Calculated properties

HSE gives Li$_{3}$NbO$_{4}$ (I4/mmm, no. 139) a theoretical energy gap of 2.61 eV. r²SCAN predicts that perovskite Ti$_{3}$AlC (+2.25% axial strain along [110] at fixed cross-section) has a theoretical energy gap of 0.00 eV. rVV10 gives TaNb3V2C3 (P3m1) a theoretical energy gap of 0.00 eV. HSE03 gives B2 CoAl (Pm-3m) (+1% biaxial strain in the (111) plane) a theoretical energy gap of 0.00 eV. In experiments on unstrained CoAl (Pm-3m), the band gap is 0 eV (metallic, no gap). DD-RSH-CAM gives CdSiN$_{2}$ (I$\bar{4}$2d, no. 122) (+2.4% biaxial strain parallel to (001)) a theoretical energy gap of 3.35 eV. HSE gives BaN$_{2}$Ti (I$\bar{4}$2d) (pressure: 20 GPa) a theoretical energy gap of 2.79 eV. HSE predicts that Ti2Si3C5 (P3m1) has a theoretical energy gap of 1.95 eV. HISS+SOC gives BaNb$_{2}$O$_{6}$ (C2/m, no. 12) (uniaxially strained by -2.4% along [001]) a theoretical energy gap of 5.79 eV. When unstrained BaNb2O6 (C2221) is measured, the band gap is 3.77 eV (powder, diffuse reflectance). HSE gives Nb5Mo3 (P4/mmm) (at 3 GPa) a theoretical energy gap of 0.00 eV. HSE gives WRu (Cmmm, no. 65) (in the unit cell of TaRu) a theoretical energy gap of 0.00 eV. Experimentally, unstrained WRu (phase not stated) has a band gap of 0 eV (a metal, no gap). r²SCAN gives Nb$_{3}$W$_{3}$Mo$_{3}$Mn$_{2}$Fe (Imm2, no. 44) (remark: doubtful) a theoretical energy gap of 0.00 eV. DFT-LDA predicts that Si$_{7}$C (Pmm2, no. 25) (in the unit cell of Ge$_{7}$C) has a theoretical energy gap of 0.00 eV. GGA-PBEsol predicts that WNi$_{4}$ (I4/m, no. 87) (uniaxially strained by -2.4% along [110]) has a theoretical energy gap of 0.00 eV. HSE gives Cu$_{2}$InGaS$_{4}$ (I$\bar{4}$, no. 82) a theoretical energy gap of 1.74 eV. TM predicts that In2GaAs2Sb (P3m1) (+1.6% uniaxial strain along [0001]) has a theoretical energy gap of 0.00 eV. HSE gives BaIn$_{2}$ (Imma, no. 74) (+0.75% biaxial strain parallel to (001)) a theoretical energy gap of 0.00 eV. SCAN gives Ba3WO6 (R-3) a theoretical energy gap of 3.44 eV. DFT-LDA gives NaCN (Pnma) a theoretical energy gap of 5.82 eV. HISS predicts that MgSiO$_{3}$ post-perovskite (Cmcm, no. 63) ([010]–[100] shear strain: +2.25%) has a theoretical energy gap of 8.63 eV. Experimentally, unstrained MgSiO3 (enstatite, Pbca) has a band gap of 8.8 eV (300 K, normal-incidence specular reflectance). HSE gives RbRhTe$_{2}$ (R$\bar{3}$m, no. 166) a theoretical energy gap of 1.05 eV. r²SCAN predicts that Ba$_{2}$MgAl$_{2}$As$_{4}$ (C2/m, no. 12) has a theoretical energy gap of 0.63 eV. r2SCAN+SOC gives LuPb (Cmcm, no. 63) (in the unit cell of ScPb) a theoretical energy gap of 0.00 eV. DD-RSH-CAM predicts that Al$_{4}$P$_{3}$As (R3m, no. 160) (4 GPa) has a theoretical energy gap of 2.09 eV. rMS-RPBEl predicts that Cs$_{2}$AuCdI (P4/nmm, no. 129) (4 GPa) has a theoretical energy gap of 0.00 eV. DFT-LDA predicts that CsCaCl3 (P4/mbm) has a theoretical energy gap of 5.01 eV. r2SCAN+rVV10 predicts that Ti4Mo3Pt (Pmmm) has a theoretical energy gap of 0.00 eV. HISS+SOC predicts that Nb$_{4}$AlC$_{2}$As (P$\bar{6}$m2, no. 187) has a theoretical energy gap of 0.00 eV. HSE03 predicts that CdAl$_{2}$S$_{4}$ (P$\bar{4}$2m, no. 111) has a theoretical energy gap of 3.23 eV. Measurements on CdAl2S4 (tetragonal, I-4) find a band gap of 4.2 eV (approximate). MS-B86bl gives BaLiCuSi (R3m, no. 160) (in the unit cell of BaPdCuSi) a theoretical energy gap of 0.00 eV. optB88-vdW predicts that NbVS5 (P21/m) (remark: doubtful: the gap is so narrow that the bands may be crossed or inverted) has a theoretical energy gap of 0.02 eV. HSE predicts that BaZrSb2O8 (P-3m1) (on the lattice of BaZrP2O8) has a theoretical energy gap of 4.67 eV. HISS predicts that Hf$_{2}$ZrVN$_{4}$ (P4mm, no. 99) (in the unit cell of Hf$_{2}$ZrTiN$_{4}$) has a theoretical energy gap of 0.00 eV.